Simulation summary

PBEsol run on WC-type CrC (#187) finished: average volume per atom = 8.0 Å³ per atom
r2SCAN run on MgZnO2 (#160) finished: average volume per atom = 11.8 Å³ per atom
r2SCAN run on RuRh (#5) finished: average volume per atom = 13.6 Å³ per atom
LDA run on Na2MgCd (#194), +1.5% uniaxial strain along [1-100] finished: average volume per atom = 25.9 Å³ per atom
PET-OMat-S (machine-learned potential) run on Sc4Ga3BN8 (#6) finished: average volume per atom = 12.4 Å³ per atom
PBE run on ScInAl2N4 (#82), +1% biaxial strain in the (001) plane finished: average volume per atom = 12.8 Å³ per atom
PET-OMAD-S (machine-learned potential) run on Hg4SSeTe2 (P3m1) finished: average volume per atom = 30.8 Å³ per atom
PBE run on RbO3Cl (R3m) finished: average volume per atom = 19.6 Å³ per atom; vs measured: volume = 17.51 Å³/atom (diffraction)